PET-OMat-S (machine-learned potential) run on AuInS2 (No. 84) (remark: without LO-TO splitting) finished: maximum zone-center phonon frequency (no LO-TO splitting) = 329 cm⁻¹
optB88-vdW run on ordered Hf0.5Zr0.5Fe2 (No. 216), at the lattice parameters of HfFe4Pd finished: total magnetic moment per atom = 1.0 μB/atom
PBEsol run on Hg2CuTi-type Mn2CuSi (remark: doubtful) finished: atomic volume = 11 Å^3/atom
HSE06+D3 run on La2PbI2 (No. 166) finished: photon energy at which the absorption coefficient reaches 10 μm⁻¹ = 1.084 eV, spectral reflectance at 589 nm = 23.93 %, refractive index n (λ = 589 nm) = 2.418, 589 nm extinction coefficient = 1.015, refractive index n (λ = 193 nm) = 1.734, 193 nm extinction coefficient = 1.895
LDA run on Y3Ir2AgIn3 (No. 189) finished: calculated bandgap = 0.0 eV
r2SCAN+D3(BJ) run on PdNb2S6 (No. 12), +2.4% (010) biaxial strain finished: near-Fermi-level density of states (DOS, window half-width ≈ 0.2 eV) = 0.153 states/eV per atom, ΔE vs. the undeformed cell = 8.093 meV per atom, mean biaxial stress (tension positive) = 2.660 GPa
SevenNet-0 (machine-learned potential) run on KUF6 (No. 148) finished: E_f = -3.4 eV per atom; vs experimental value: KUF6 (C2/m): formation enthalpy = -2715 kJ/mol (298.15 K, solution calorimetry)
HSE06 run on Mg2Sc2Ta (No. 139) finished: calculated bandgap = 0.0 eV
r2SCAN run on NaYIn2I6 (No. 146) finished: atomic volume = 43 Å^3/atom
PBEsol run on Sc4Pd4SnPb (No. 128) finished: near-Fermi-level density of states (DOS, window half-width ≈ 0.4 eV) = 0.516 states/eV per atom, energy relative to the P4/m ordering = 0.663 meV per atom
MACE-MPA-0 (machine-learned potential) run on Pd6Co (C2/m) finished: wavenumber of the lowest-lying optical phonon at the Brillouin zone centre (negative if imaginary) = 90.63 cm⁻¹
SevenNet-0 (machine-learned potential) run on Rh3Co13 (No. 35), +2% (010) biaxial strain finished: ΔE vs. the undeformed cell = 9.526 meV per atom, mean biaxial stress (tension positive) = 6.472 GPa
r2SCAN+D4 run on Cu2InAlO4 (No. 10), +0.5% (100) biaxial strain finished: calculated lowest direct bandgap = 1.484 eV
r2SCAN run on Ti2NiAs (No. 11) finished: E_f = -0.8 eV per atom
PBEsol run on VNi7 (No. 139) finished: E_f = -0.1 eV per atom
HSE06 run on TiPtGa (No. 194) finished: E_f = -0.9 eV per atom
r2SCAN run on Ga2Te5 (No. 12) finished: near-Fermi-level density of states (DOS, window half-width ≈ 0.2 eV) = 0.432 states/eV per atom
SevenNet-l3i5 (machine-learned potential) run on HfNi4Hg (No. 216) finished: atomic volume = 13 Å^3/atom
HISS run on Ba2MnNiAs2N (No. 1), all spins aligned parallel finished: total magnetic moment per atom = 0.3 μB/atom
HSE06 run on Co5Fe3 (No. 65) finished: total magnetic moment per atom = 2.3 μB/atom
AFQMC run on CsCl-type SrS, P = 3 GPa finished: atomic volume = 23 Å^3/atom; vs experimental value: SrS (Fm-3m) at ambient pressure: volume = 27.14 Å³/atom (diffraction)
PBEsol+SOC run on KScSSe (No. 160) finished: m_e* = 0.65 m₀
r2SCAN run on Fe4CoIn2 (No. 166), uniaxial strain ε = +0.75% along [0001] finished: total magnetic moment per atom = 1.6 μB/atom
PBEsol run on V4CrCo3 (No. 123), -2% (001) biaxial strain finished: atomic volume = 11 Å^3/atom